Computed values

1. trigonal GaIn2SbAs2 (space group P3m1, #156), (11-20) facet, slab thickness = 8.8 Å: DFT (LDA) (remark: doubtful: it includes the strain energy of another functional's geometry) surface energy 0.61 J/m²
2. trigonal GaAl2F9 (space group P-3m1, #164): DFT-PBEsol (remark: doubtful: the cell and its end members may not have kept one structure) energy of mixing from AlF3 and GaF3 in the Pm-3m structure 4.555 meV/atom
3. monoclinic ordered LiGa0.5Al0.25In0.25O2 (space group C2, #5): mBJ mean electron mass 0.55 electron masses
4. InSbSTe2 (space group R3m), Se substituting for Te (next to 3 Sb), 1 in 14: r2SCAN+D3(BJ) substitution energy -0.18 eV
5. rhombohedral ordered W0.5Mo0.5S2 (space group R3m, #160), W_Mo[0], 24-atom supercell, referenced to the pure elements: PET-OMat-S+D3(BJ) (machine-learned potential) defect formation energy 0.18 eV
6. alpha-GeTe, (11-20) facet, slab thickness = 6.3 Å: DFT-PBE electron affinity 4.31 eV [experiment: GeTe (R3m): electron affinity 4.2 eV (2e+20 carriers per cm³, from Al-Al2O3-GeTe junction, tunnelling)]
7. orthorhombic Zr3SiO8 (space group Cmmm, #65), Nb_Zr (site 2 of 2), 1 of 6 replaced: DFT-PBEsol substitution energy 2.52 eV
8. antifluorite Rh2As, Sb_As, 1 of 8 replaced: DFT-PBEsol density of states within about 0.4 eV of the Fermi level 0.401 states/eV per atom
9. orthorhombic RbCsSe3 (space group Cmc21, #36): DFT-PBE hole mass (harmonic mean over directions) 2.062 m_e, energy of mixing from Rb2Se3 and Cs2Se3 in the Cmc21 structure 10.35 meV/atom
10. 3R-GaSe, Cl_Se (site 1 of 2), -1% (0001) epitaxial strain, dopant fraction 1/14: DFT (LDA) computed widest gap near the Fermi level 0.836 eV, computed gap between filled and empty levels 0.000 eV [experiment: undoped GaSe (R3m): band gap 2.0 eV]
11. InBr3 (space group C2/m): PBE+D3(BJ) mean spacing of the layers 6.350 Å
12. tetragonal ordered In0.8Al0.2P0.4As0.6 (space group I-4m2, #119), (100) facet, slab thickness = 4.2 Å: DFT-PBEsol ionization potential 5.25 eV